Calculated properties

| Crystal | Symmetry | System | Method | Remark | Result | measured |
|---|---|---|---|---|---|---|
| Mn2NiS4 | C2/m, No. 12 | - | GGA-PBEsol | not the ground state | near-Fermi-level density of states (DOS, window half-width ≈ 0.2 eV) 0.718 states/eV per atom; spin polarisation in the vicinity of the Fermi level 7.15 %; largest local magnetic moment (spin contribution) 1.038 Bohr magnetons | - |
| polar orthorhombic O2Zr | - | -3% biaxial strain in the (010) plane | PET-MAD-S 1.6 (machine-learned potential) | - | atomic volume 10.9 Å^3/atom | unstrained O2Zr (Pca21): volume = 11.28 Å³/atom (diffraction) |
| SSeSrZn | R3m, No. 160 | - | GGA-PBEsol | - | ε_s 33.8 | - |
| TiWCoAl6 | P2 | - | PET-OMat-S (machine-learned potential) | - | frequency of the lowest Γ-point optical mode (negative values denote imaginary frequencies) -85.65 cm⁻¹ | - |